PBEsol run on Hf4ZnInN2 in P-6m2 finished: volume = 15.8 Å³ per atom
r²SCAN+rVV10 run on SrCa3Rh in Pm-3m finished: volume = 36.0 Å³ per atom
r2SCAN run on Al2MoNi in Cmmm finished: volume = 13.4 Å³ per atom
r²SCAN+rVV10 run on Fe5W3 in R32 finished: volume = 13.0 Å³ per atom
LDA run on IrNiCu in I4mm, at 7.5 GPa finished: volume = 11.4 Å³ per atom
r2SCAN run on TaTi2Si3C6 in P3m1 finished: volume = 11.9 Å³ per atom
r2SCAN run on FeNi5 in P4/mmm finished: volume = 10.7 Å³ per atom
PBEsol run on Sr2Ag3In in Cm finished: volume = 25.5 Å³ per atom
r²SCAN+D3(BJ) run on Te4As3PCl4 in P3m1 finished: volume = 26.3 Å³ per atom
PBEsol run on Mo3Ru2Ni in P-6m2 finished: volume = 13.9 Å³ per atom
vdW-DF3-opt1 run on MgY2Ni in Cmmm finished: volume = 22.7 Å³ per atom
MS0 run on Mg2YCo2 in I4/mmm finished: volume = 19.2 Å³ per atom
LDA run on LaFe2C2 in I4/mmm finished: volume = 11.9 Å³ per atom
AM05 run on ordered Mg0.25Hg0.75Se0.25Te0.75 in Amm2 finished: volume = 33.5 Å³ per atom
r2SCAN run on Cu2HfS3 in P21/m finished: volume = 19.0 Å³ per atom
PBEsol run on RbZn2BO3Cl2 in R32 finished: volume = 21.4 Å³ per atom
vdW-DF3-opt2 run on K2Te5 in C2/m finished: volume = 36.2 Å³ per atom
HISS+SOC run on La3RhAl3Ge2 in P-62m finished: volume = 22.3 Å³ per atom
BEEF-vdW run on RuAgO3 in Pmmm finished: volume = 12.6 Å³ per atom
SCAN+rVV10 run on ordered InP0.25As0.5Sb0.25 in P-42m finished: volume = 28.8 Å³ per atom
PET-OMat-S (machine-learned potential) run on Nb2PtNi in I4/mmm finished: volume = 15.5 Å³ per atom
LDA run on cubic inverse perovskite Sr3SiO finished: volume = 24.1 Å³ per atom; vs experiment: Sr3SiO (Pnma): volume 25.54 Å³/atom (diffraction)
vdW-DF-cx run on MoRu2Ni in P-6m2, external pressure of 3 GPa finished: volume = 13.2 Å³ per atom
vdW-DF-C09 run on CaY2Te3 in P-3m1 finished: volume = 29.0 Å³ per atom
PBEsol run on Zr4TiMoN6 in P3m1 finished: volume = 11.0 Å³ per atom
CHGNet 0.3.0+D3(BJ) (machine-learned potential) run on ordered CdSe0.5Te0.5 in R3m, -2% uniaxial strain parallel to [0001] finished: volume = 31.4 Å³ per atom
SevenNet-0+D3(BJ) (machine-learned potential) run on Ga2Te4S in C2/m finished: volume = 29.3 Å³ per atom
PBEsol run on Cs4Sn3PbSb4 in P3m1 finished: volume = 40.3 Å³ per atom
r2SCAN run on AgBr in P42/mnm finished: volume = 31.3 Å³ per atom; vs experiment: AgBr (Fm-3m): volume 24.04 Å³/atom (diffraction)
r²SCAN+SOC run on Fr4AgBr3 in Cmmm finished: volume = 52.8 Å³ per atom
r2SCAN run on ordered In0.2Al0.8Sb0.6As0.4 in R3m finished: volume = 27.9 Å³ per atom
PBEsol run on Ba2CaSi6 in R-3 finished: volume = 23.5 Å³ per atom